{"formula": "Hf2TiRu3Fe3Sn3", "sg": "No. 44", "case": "cell parameters taken from Hf2TiRu3Fe3Ge3", "xc": "SCAN+rVV10", "calculated minimum direct band gap [eV]": 0.397}
{"formula": "Sr4N2Se", "sg": "No. 63", "xc": "DD-r²SCANH", "calculated minimum direct band gap [eV]": 1.840}
{"formula": "BaP3", "sg": "C2/m", "xc": "sX-LDA", "calculated minimum direct band gap [eV]": 1.018}
{"formula": "Sc4La3BiO12", "sg": "No. 1", "case": "biaxially strained by +1% in the (001) plane", "xc": "CAM-B3LYP", "calculated minimum direct band gap [eV]": 7.657}
{"formula": "SiS2", "sg": "No. 33", "case": "biaxially strained by +0.75% in the (001) plane", "xc": "r2SCAN meta-GGA", "calculated minimum direct band gap [eV]": 3.638}
{"formula": "BaGeAs2O8", "sg": "No. 12", "xc": "vdW-DF2", "calculated minimum direct band gap [eV]": 2.265}
{"formula": "Hg3NBr3", "sg": "No. 6", "case": "cell parameters taken from Hg3NI3", "xc": "HISS+SOC", "calculated minimum direct band gap [eV]": 1.844}
{"formula": "Al3PSb2", "sg": "No. 119", "case": "under biaxial strain of -4.5% in the (001) plane, other dimensions fixed", "xc": "HSE06 hybrid DFT", "calculated minimum direct band gap [eV]": 1.373}
{"formula": "LuMoO4Cl", "sg": "No. 2", "xc": "BEEF-vdW", "calculated minimum direct band gap [eV]": 3.191}
{"formula": "CsLi2Sb", "sg": "R-3m", "xc": "HSE06 hybrid DFT", "calculated minimum direct band gap [eV]": 1.129}
{"formula": "SrIn2PbCl6", "sg": "No. 146", "case": "cell parameters taken from CaIn2PbCl6", "xc": "r2SCAN meta-GGA", "calculated minimum direct band gap [eV]": 3.486}
{"formula": "thortveitite (Sc2Si2O7)", "sg": "C2/m", "xc": "B1WC", "calculated minimum direct band gap [eV]": 6.307}
{"formula": "AlB5P5As", "sg": "No. 6", "case": "under uniaxial strain of +1% in the [010] direction", "xc": "HISS", "calculated minimum direct band gap [eV]": 1.074, "E(ε) − E(0) [meV/atom]": 1.320, "uniaxial stress (+ tensile, − compressive) [GPa]": 3.197}
{"formula": "NaCaAlH6", "sg": "F-43m", "case": "on the lattice of NaSrAlH6", "xc": "DD-r²SCANH", "calculated minimum direct band gap [eV]": 4.414}
{"formula": "MgCdSe2", "sg": "No. 26", "xc": "GLLB-SC", "calculated minimum direct band gap [eV]": 3.023}
{"formula": "HgGa2S2Se2", "sg": "No. 5", "case": "at a pressure of 3 GPa", "xc": "r2SCAN meta-GGA", "calculated minimum direct band gap [eV]": 1.748}
{"formula": "NBrCl", "sg": "No. 2", "case": "biaxially strained by +0.8% in the (100) plane", "xc": "ωB97X", "calculated minimum direct band gap [eV]": 8.236}
{"formula": "cubic perovskite CsMgCl3", "sg": "No. 221", "xc": "GW (G0W0@HSE06)", "calculated minimum direct band gap [eV]": 7.601, "experiment": "CsMgCl3 (P63/mmc): band gap 8.5 eV"}
{"formula": "Cs2PdF6", "sg": "No. 164", "case": "at a pressure of 5 GPa", "xc": "r²SCANh", "calculated minimum direct band gap [eV]": 3.883}
{"formula": "CeSnO4", "sg": "No. 123", "xc": "HSE06 hybrid DFT", "calculated minimum direct band gap [eV]": 2.527}
{"formula": "KAgZn3O4", "sg": "No. 8", "case": "under biaxial strain of +2.4% in the (010) plane, other dimensions fixed", "xc": "HSE06 hybrid DFT", "calculated minimum direct band gap [eV]": 1.608, "E(ε) − E(0) [meV/atom]": 9.579, "average in-plane stress (tensile positive) [GPa]": 4.349}
{"formula": "wurtzite-derived Mg2PN3", "case": "biaxially strained by +2% in the (100) plane", "xc": "HSE06 hybrid DFT", "calculated minimum direct band gap [eV]": 5.754}
{"formula": "ZnO", "sg": "No. 156", "case": "biaxially strained by +2.4% in the (0001) plane", "xc": "QSGW", "calculated minimum direct band gap [eV]": 3.711, "experiment": "unstrained ZnO (P63mc): band gap 3.2 eV (bulk)"}
{"formula": "La2O3", "sg": "No. 62", "xc": "r2SCAN meta-GGA", "calculated minimum direct band gap [eV]": 3.160, "experiment": "La2O3 (C-form, Ia-3): optical gap 5.6 eV (film, onset of strong absorption, UV absorption edge)"}
{"formula": "WZ GaAs", "case": "biaxially strained by -0.5% in the (11-20) plane", "xc": "MS1", "calculated minimum direct band gap [eV]": 0.684, "experiment": "unstrained GaAs (zincblende, F-43m): band gap 1.42 eV (300 K, spectroscopic ellipsometry)"}
{"formula": "K4CdBi2", "sg": "No. 166", "xc": "HSE06@PBE", "calculated minimum direct band gap [eV]": 0.950}
{"formula": "SnCl3Br", "sg": "No. 31", "case": "at a pressure of 4.5 GPa", "xc": "revM11", "calculated minimum direct band gap [eV]": 9.193}
{"formula": "InGa4Al2Sb7", "sg": "No. 160", "xc": "PBE0+SOC", "calculated minimum direct band gap [eV]": 1.100}
{"formula": "CdS", "sg": "No. 186", "case": "at a pressure of 10 GPa", "xc": "r²SCAN0", "calculated minimum direct band gap [eV]": 3.362, "experiment": "CdS (sphalerite, F-43m) at ambient pressure: band gap 2.4 eV"}
{"formula": "NaYOsH6", "sg": "No. 216", "case": "at a pressure of 8 GPa", "xc": "GLLB-SC", "calculated minimum direct band gap [eV]": 5.091}
{"formula": "KGaTe2", "sg": "No. 140", "xc": "SCAN", "calculated minimum direct band gap [eV]": 1.234}
{"formula": "Au3AlGa2O6", "sg": "No. 12", "xc": "r2SCAN meta-GGA", "calculated minimum direct band gap [eV]": 0.853}